Formula  Symmetry  System  Method  Result  measured
lonsdaleite-type tin  -  -  GGA-PBEsol  C44 18.61 GPa  -
wurtzite indium nitride  P63mc, #186  -  AM05  bulk elastic modulus 119 GPa  bulk modulus 125 GPa (wurtzite, X-ray diffraction)
LaTaN2O  Fmmm, #69  ε_[010] = +2%, uniaxial  LDA (VWN)  computed E_gap 0.56 eV  unstrained LaTaN2O (perovskite): optical gap 2.0 eV (powder, from absorption onset wavelength, diffuse reflectance)
WMoP2I2  Pmc21  +2% uniaxial strain along [001]  r2SCAN+D3(BJ)  longest W bond length in the first coordination shell 3.060 Å; average lateral strain -0.578 %  -
Bi3Te2Se  P3m1, #156  +0.5% (0001) biaxial strain  GFN1-xTB (tight binding)  ΔE vs. the undeformed cell 0.249 meV/atom; mean biaxial stress (tension positive) 0.267 GPa  -
NiAs-type chromium antimonide  P63/mmc, #194  -  DFT-LDA  DOS within ~0.2 eV of EF 0.690 states/eV per atom; spin polarization near EF 22.44 %; largest atomic spin magnetic moment 2.270 μB  ordered moment 2.7 μB (for Cr, 298 K, neutron diffraction)
antifluorite lithium selenide  -  -  GW (G0W0@PBE)  computed smallest direct gap 4.914 eV  -
Ti3Al3C5  P63/mmc, #194  -  r²SCAN  heat of formation -0.66 eV per atom  -
γ-TiCu  P4/nmm  at 16 GPa  PET-MAD-S 1.6 (machine-learned potential)  volume per atom 12.8 Å³/atom  TiCu (P4/nmm) at ambient pressure: volume 14.22 Å³/atom (diffraction)
rubidium germanium iodide (RbGeI3)  P21/m, #11  -  HSE06@PBE  computed E_gap 3.03 eV  -
ordered In0.6Al0.4P  R3m, #160  -  PET-MAD-S 1.6 (machine-learned potential)  heat of formation -0.49 eV per atom  -
TlSr2AsCl2  P-6m2, #187  at the lattice parameters of KSr2AsCl2  r²SCAN  computed E_gap 0.00 eV  -
Fe2Co7Pt  P3m1  -  PET-OMat-S (machine-learned potential)  lowest optical phonon frequency at Γ (imaginary shown as negative) 26.83 1/cm  -
ordered W0.5Mo0.5N  P-3m1, #164  +3% biaxial strain parallel to (0001), zero out-of-plane strain  DFT-LDA  computed E_gap 0.00 eV  -
Mn3Ni3Sn2  Amm2  -2.4% biaxial strain in the (001) plane  GGA-PBEsol  magnetization M 0.83 μB/atom  unstrained Ni1.5Mn1.5Sn (alloy, Fm-3m): saturation moment per atom 1 μB (3 K, SQUID M(H) extrapolated from 7 T to zero field)
W2Mo2Se3Te5  P3m1, #156  -  optB88-vdW  hole effective mass mh* harmonically averaged over directions 0.741 m_e  -